Formula	Space group	Case	experimental value	Method	Remark	Result
Zn2CdMgO4	Amm2, No. 38	uniaxially strained by +1.6% along [010]	-	DFT-PBEsol	-	hole effective mass mh* harmonically averaged over directions 0.469 m_0; E_strain 0.877 meV/atom; applied uniaxial stress (σ > 0 for tension) 1.522 GPa
TiPt2Se3S3	-	sheet	-	DFT (LDA)	doubtful	ionization energy 5.64 eV
rutile GeO2	P42/mnm	+0.8% biaxial strain in the (001) plane	-	DFT (LDA)	-	E_strain 1.298 meV/atom; mean in-plane normal stress in the tension-positive convention 3.100 GPa
BiSbS3	-	sheet	-	DFT-PBE	doubtful	ionization energy 6.14 eV
AsI3	R-3, No. 148	uniaxially strained by -0.8% along [1-100]	-	HSE06@PBE	-	calculated lowest direct bandgap 2.912 eV
CuTa	C2/m, No. 12	-	-	DFT-PBE	-	atomic volume 15.5 Å3/atom
HfNbS4	-	sheet, -1.2% uniaxial strain along a shortest lattice vector	-	DFT-PBEsol	-	WF 5.46 eV
FeTi2S4	C2/m	+3% biaxial strain in the (001) plane	-	DFT (LDA)	-	calculated band gap Eg 0.00 eV
ZnSiN2	P3m1, No. 156	at 6 gigapascals	-	MACE-MPA-0 (machine-learned potential)	-	lowest Γ-point phonon frequency excluding acoustic modes (imaginary reported as negative) 159.7 cm⁻¹
TiSi3O8	Immm, No. 71	-	-	DFT-PBEsol	-	formation energy from the elements -2.84 eV per atom
Nb2Pd3Te8	Pbam, No. 55	-	-	optB88-vdW	doubtful: the gap is so narrow that the bands may be inverted	hole effective mass mh* harmonically averaged over directions 0.528 m_0
CdSnSe2	-	isolated sheet, +0.75% uniaxial strain along the shortest lattice vector	-	DFT-PBE	doubtful	ionization energy 5.49 eV
ScNa3I6	Fm-3m, No. 225	at 1.5 gigapascals	-	DFT-PBE	-	atomic volume 39.0 Å3/atom
PdCoFe2	Cmmm, No. 65	-	-	PET-OMat-S (machine-learned potential)	-	bulk modulus B0 170 GPa
InCu2ScO4	C2/m, No. 12	biaxially strained by +3% in the (010) plane	-	DFT-r2SCAN	doubtful	hole effective mass mh* harmonically averaged over directions 3.866 m_0
wolframite WNiO4	-	-	optical gap 3.0 eV (from a Tauc plot that assumes an indirect gap, at room temperature, by optical absorption, on a platelet of compacted powder)	HSEsol	-	calculated band gap Eg 3.03 eV
Mg2Zn2Si4P3N5	P1	-1% uniaxial strain along [100]	-	DFT-PBE	-	hole effective mass mh* harmonically averaged over directions 1.612 m_0; E_strain 1.044 meV/atom; applied uniaxial stress (σ > 0 for tension) -2.409 GPa
In2O3	Pbca, No. 61	+1.5% shear, axes [100] and [001]	-	DFT-PBEsol	-	E_strain 0.634 meV/atom; shearing stress (τ) 1.105 GPa
ScBa2Ni3O7	Pmmm	at 8 GPa	-	DFT-PBEsol	-	magnetization M 0.11 μB per atom
AlB3N2P2	R3m	-	-	MACE-MPA-0 (machine-learned potential)	-	isotropic shear modulus μ (Hill approximation) 72.93 GPa; aggregate Young's modulus Y (VRH) 192.4 GPa; elastic stiffness constant C11 277.8 GPa; elastic stiffness constant C12 161.8 GPa; elastic stiffness constant C13 93.37 GPa; elastic stiffness constant C33 345.8 GPa
ordered MgS0.75Te0.25	Cm, No. 8	-	-	revPBE	-	atomic volume 26.2 Å3/atom
AgIn2Au3	C2/m, No. 12	at 4 gigapascals	-	DFT-PBEsol	-	atomic volume 18.1 Å3/atom
V2SSe3	P3m1	+1% biaxial strain in the (0001) plane	-	DFT (LDA)	-	magnetization M 0.19 μB per atom
hexagonal BN	-	uniaxially strained by +3.6% along [1-100]	-	GFN1-xTB (tight binding)	-	E_strain 27.40 meV/atom; applied uniaxial stress (σ > 0 for tension) 26.22 GPa